compound; symmetry; case; functional; result; lab value
monoclinic KCoGe3O8; C2; -; PBE+U; largest local magnetic moment (spin contribution) 3.050 μ_B; -
triclinic KCaCoF6; P1; -; r2SCAN; largest local magnetic moment (spin contribution) 3.240 μ_B; -
tetragonal Ba2Mn2Sb3Bi; I4mm; -; PBE; largest local magnetic moment (spin contribution) 3.817 μ_B; -
hexagonal BaSrMn2O6; P-6m2; alternating spin-up and spin-down (0001) planes; PBE; "largest local magnetic moment (spin contribution) 2.246 μ_B; total energy relative to the ferromagnetically initialized calculation -257.6 meV per Mn atom"; -
monoclinic NaFeO2; C2/m; -; AM05; largest local magnetic moment (spin contribution) 3.781 μ_B; NaFeO2 (β, Pna21): ordered moment 4.2 μB (for Fe, 290 K)
orthorhombic RbCo2F6; Imma; -; r2SCAN; largest local magnetic moment (spin contribution) 3.120 μ_B; -
monoclinic La2CoVO6; P21/c; -; r2SCAN; largest local magnetic moment (spin contribution) 2.640 μ_B; -
orthorhombic CuZn3O4; Imm2; -; PBEsol; largest local magnetic moment (spin contribution) 0.574 μ_B; -
Cu2Cr3O7; P21/m; -; PBE+U; largest local magnetic moment (spin contribution) 2.880 μ_B; -
Mn10PdAg3; P63/mmc; -; PBE; largest local magnetic moment (spin contribution) 3.790 μ_B; -
hexagonal Mo2Cr3Ge3C; P63/mcm; -; PBE; largest local magnetic moment (spin contribution) 1.320 μ_B; -
rhombohedral BaCo2As2O8; R-3; -; r2SCAN; largest local magnetic moment (spin contribution) 2.690 μ_B; ordered moment 2.5 μB (single crystal, for Co, 1.8 K, VSM)